Calculated properties

crystal & space group & system & theory & remark & result & experiment \\
\hline
tetragonal NiTi₂ & I4/mcm, #140 & fixed Hf₂Ni cell & HSE12s & - & lowest optical phonon at the zone centre (negative if imaginary) 13.17 cm⁻¹ & - \\
trigonal Al₂RhPt₃Y₂ & P3m1, #156 & - & DFT-LDA & - & density of states within about 0.2 eV of the Fermi level 0.474 states/eV per atom & - \\
orthorhombic ordered Hf₃Te₀.₅Se₁.₅ & Amm2, #38 & - & HSE12s & - & density of states within about 0.4 eV of the Fermi level 0.290 states/eV per atom & - \\
CdB2O4 & Cccm & - & DFT (PBEsol) & - & volume 9.4 Å³/atom & - \\
monoclinic Bi₂Au₂K₃Cs & Pm, #6 & - & DFT (PBEsol) & - & volume 36.4 Å³/atom & - \\
CdI2-type SiS₂ & - & ε_biax = -1.5% in the (0001) plane & GLLB-SC & - & computed band gap 2.47 eV & - \\
21R-SiC & R3m, #160 & - & DFT (r2SCAN) & - & volume 10.3 Å³/atom & SiC (P3m1): volume = 10.35 Å³/atom (diffraction) \\
triclinic AlInCu₂SeS₃ & P1, #1 & - & DFT (r2SCAN) & - & density 4.492 g/cm³; mean distance to the nearest neighbour 2.322 Å; lattice constant a 5.474 Å; lattice constant b 5.479 Å; lattice constant c 6.694 Å; mean distance from the In site to its 4 nearest neighbours 2.510 Å & - \\
dhcp Pd & - & - & rMS-RPBEl & - & volume 14.8 Å³/atom & Pd (Fm-3m): volume = 14.75 Å³/atom (diffraction) \\
monoclinic TiLi₂Na₂O₄ & C2/m, #12 & - & DFT (PBEsol) & doubtful & mean electron effective mass 1.76 m_e & - \\
orthorhombic Nb₃B₄ & Immm, #71 & - & DFT (r2SCAN) & - & lattice constant a 3.145 Å; lattice constant b 3.303 Å; lattice constant c 14.09 Å; density 7.304 g/cm³; mean distance to the nearest neighbour 2.071 Å; shortest distance from Nb to its first shell of neighbours 2.371 Å & a = 3.137, b = 3.305, c = 14.82 Å (diffraction, on the paper's own axes), density = 7.277 g/cm³ (X-ray density) \\
hexagonal CdBaOTe & P6₃mc, #186 & - & PET-OMAD-S+D3(BJ) (machine-learned potential) & - & shear modulus (Hill average) 19.82 GPa; Young's modulus (Hill average) 52.32 GPa; elastic constant C11 84.61 GPa; elastic constant C12 51.56 GPa; elastic constant C13 31.60 GPa; elastic constant C33 55.79 GPa & - \\